Calculated properties

triclinic Sc2Re2BC2 (space group P1) by SevenNet-0 (machine-learned potential) => formation energy -0.43 eV per atom
rhombohedral HfZr7C4As (space group R3m) by GGA-PBEsol => mean atomic volume 17.2 Å3/atom
Ga6AlP6Sb (space group R3m) by PET-MAD-S 1.6 (machine-learned potential) => B0 73 GPa
trigonal sulfur (space group P3_221), under 1 GPa by OFR2 => conduction-band effective mass 0.74 m_e
tetragonal CoNiP (space group P4/nmm) by GGA-PBEsol => electronic density of states near the Fermi level (within about 0.2 eV) 0.210 states/eV per atom, Hill-averaged shear modulus GH 95.55 GPa, E_Hill 253.1 GPa, c11 316.4 GPa, c12 191.0 GPa, c13 175.4 GPa
monoclinic Sc6Zn6SnGe2 (space group C2/m) by vdW-DF-cx => electronic density of states near the Fermi level (within about 0.4 eV) 0.706 states/eV per atom
trigonal Sn2ZrS4Te2 (space group P-3m1) by HSEsol => theoretical energy band gap 0.00 eV
H-type La2Si2O7 (space group P-1), -0.75% uniaxial strain along [010] by HSE => theoretical minimum direct band gap 6.889 eV
monoclinic InAl5P5Sb (space group Cm) by r²SCAN (remark: doubtful) => conduction-band effective mass 0.33 m_e
monoclinic TiNiCu2 (space group P2_1/m) by r²SCAN => B0 164 GPa
WNi5Al4 (space group P4/mmm) by HSE => electronic density of states near the Fermi level (within about 0.2 eV) 0.430 states/eV per atom
TaV2MoO6 (space group R3), +1.6% biaxial strain in the (0001) plane by PET-OMat-S (machine-learned potential) (remark: doubtful: it relaxed to a cell whose proportions differ from the given one's by over 8%) => mean atomic volume 12.2 Å3/atom
Ti3MoSi4 (space group Pm), -3% biaxial strain in the (001) plane by LDA => electronic density of states near the Fermi level (within about 0.2 eV) 0.580 states/eV per atom
tetragonal Ca2TaCo4Si3 (space group P-4m2) by GGA-PBEsol => mean atomic volume 15.1 Å3/atom
tetragonal triuranium silicide (space group I4/mmm) by r²SCAN-L => formation energy -0.25 eV per atom; vs expt.: U3Si (I4/mcm): formation enthalpy = -0.271 eV per atom (at 298 K, by calorimetry)
cubic perovskite potassium niobate, [001] axis strained uniaxially by -0.5% by r²SCAN => median photon energy hν for optical transitions 5.538 eV, strain energy Es 0.466 meV per atom, uniaxial stress σ (positive in tension) -2.051 GPa
trigonal Mg2SiS4 (space group P-3m1) by GGA-PBEsol => mean atomic volume 19.7 Å3/atom
monoclinic Ag2CdSiSe3Te (space group Cm), under 1.5 GPa by HSE => distance from tellurium to the furthest atom in its first coordination sphere 2.805 Å, dilatation ΔV/V -2.922 %
BaLaFeBiO6 (space group Cm) by SevenNet-0 (machine-learned potential) (remark: without LO-TO splitting) => ω_max(Γ) 545 cm-1
Ge8H24N6NiO4 (space group P-1) by rVV10 => softest optical mode frequency at q = 0 (negative if unstable) 32.54 cm-1
tetragonal CaMoMnP2 (space group I-4m2) by GGA-PBEsol => theoretical density 5.229 g/cm3, avg. NN distance rNN 2.507 Å, unit-cell parameter a 3.942 Å, unit-cell edge length c 10.34 Å, average of the 4 shortest interatomic distances from the Mo site 2.368 Å
tetragonal Hf6Ga2C (space group P4/mmm) by MS2 (remark: doubtful: it includes the strain energy of another functional's geometry) => formation energy -0.39 eV per atom
Mg2BeCd3S6 (space group P3m1) by HSE => formation energy -1.00 eV per atom
3R-copper aluminum oxide, [1-100] axis strained uniaxially by +2% by r²SCAN => theoretical minimum direct band gap 2.865 eV
orthorhombic Cd3SnS3Te (space group Amm2) by WC => electronic density of states near the Fermi level (within about 0.2 eV) 0.141 states/eV per atom
monoclinic Ta2InSe2S2 (space group Cm) by PET-OMat-S (machine-learned potential) => Hill-averaged shear modulus GH 18.23 GPa, E_Hill 47.48 GPa, frequency of the highest optical mode at Γ in the computed cell 346.2 cm-1, energy difference ΔE with respect to the Imm2 ordered configuration 3.899 meV per atom, polycrystalline Poisson's ratio ν (Hill average) 0.302, longitudinal acoustic velocity (polycrystalline average) 3.035 km s⁻¹
monoclinic IrNi3 (space group C2/m) by r²SCAN => electronic density of states near the Fermi level (within about 0.2 eV) 1.079 states/eV per atom, average band velocity magnitude at EF 2.877 10⁵ m/s, degree of spin polarisation around EF -46.28 %, highest spin magnetic moment among all atomic sites 0.811 Bohr magnetons
Ba3GeO4 (space group P4/mmm) by GGA-PBEsol => harmonic mean of the directional hole effective masses 0.376 m_e, median photon energy hν for optical transitions 5.038 eV
Sn3Ge2SiN8 (space group R3m), +1% uniaxial strain along [1-100], other dimensions held by r²SCAN => theoretical minimum direct band gap 1.001 eV
monoclinic Ti3PtSi4 (space group Pm), +1.5% [001] uniaxial strain, lateral dimensions fixed by GGA-PBEsol => electronic density of states near the Fermi level (within about 0.2 eV) 0.640 states/eV per atom, strain energy Es 1.545 meV per atom, uniaxial stress σ (positive in tension) 2.529 GPa
tetragonal Ti2Ni2Au (space group P4/mbm) by EAM (force field) => mean atomic volume 15.3 Å3/atom
MnHg3Se4 (space group P-43m), spins ferromagnetic by r²SCAN => theoretical energy band gap 0.00 eV